Q: What does vdW-DF-cx give for SnTaS2 [R-3m]?
A: The density ρ is 7.38 g cm⁻³ and the DOS at the Fermi level is 0.488 per eV per atom.
In experiments on SnTaS2 (P63/mmc), the density is 7.31 g/cm³ (density from cell, neutron powder diffraction).

Task: estimate the HSE06 result for K2SnO3 [Pnma].
Answer: calculated Eg (direct) 3.94 eV

Task: estimate the HSE06 result for GeAsP [Cmc21].
Answer: calculated Eg (direct) 2.24 eV

Q: What does r2SCAN give for CaCu4P2 [R-3m]?
A: The density ρ is 5.74 g cm⁻³, the formation energy with respect to competing phases is 38 meV/atom, the crystal binding energy relative to isolated atoms is 3.97 eV per atom and the DOS at the Fermi level is 0.19 per eV per atom.

Task: estimate the r²SCAN+rVV10 result for orthorhombic GeS.
Answer: mh* along the heaviest direction 1.82 mₑ, energy separation between the highest and second-highest valence bands at the VBM k-point 0.95 eV, minimum CB to CB+1 separation ΔE_min around the CBM 0.00 eV, minimum splitting between the top two valence bands near the VBM 0.56 eV, energy separation between the CBM and the opposite-spin conduction band edge 0.00 eV and abs(Ev↑ − Ev↓) 0.00 eV
Experimentally, it has a hole mass of 1.59 m_e (orthorhombic layered, along b, 77 K, ARPES).

Q: What does r2SCAN give for ScV2Ga4 [I4/mmm]?
A: The mean atomic volume is 15.7 Å³ per atom.

Task: estimate the r2SCAN result for CsNbWO6 [P212121] (remark: without LO-TO splitting).
Answer: highest Γ-point phonon frequency 968 cm-1

Task: estimate the r2SCAN result for LiAg3O2 [Ibam].
Answer: calculated EP at the smallest direct gap 0.00 eV

Task: estimate the r2SCAN result for MoO3·H2O [Cc].
Answer: ε∞ 4.10

Task: estimate the r2SCAN result for CdSiSe2S [P4_2/mnm].
Answer: density ρ 3.83 g cm⁻³, formation energy with respect to competing phases 22 meV/atom and crystal binding energy relative to isolated atoms 3.42 eV per atom

Q: What does r2SCAN give for Na2SrGeO4 [Cmc2_1]?
A: The heat of formation is -2.22 eV per atom.

Task: estimate the vdW-DF3-opt2 result for Na2Li4S3 [I4/mmm].
Answer: mean atomic volume 16.5 Å³ per atom

Task: estimate the r2SCAN result for Li2NiPb [F-43m].
Answer: density ρ 7.61 g cm⁻³, formation energy with respect to competing phases 85 meV/atom, crystal binding energy relative to isolated atoms 2.85 eV per atom and DOS at the Fermi level 0.43 per eV per atom

Task: estimate the optB86b-vdW result for Li4AgI [R-3m].
Answer: density ρ 3.55 g cm⁻³ and DOS at the Fermi level 0.36 per eV per atom

Q: What does a switching path (energies and Berry phases in r²SCAN) give for K3Ta3V2O14 [P31m]?
A: The ideal switching field is 15.8 MV/cm.

Q: What does PBEsol give for LiSn6Te2 [P-3m1]?
A: The magnetic moment per atom is 0.00 μ_B/atom.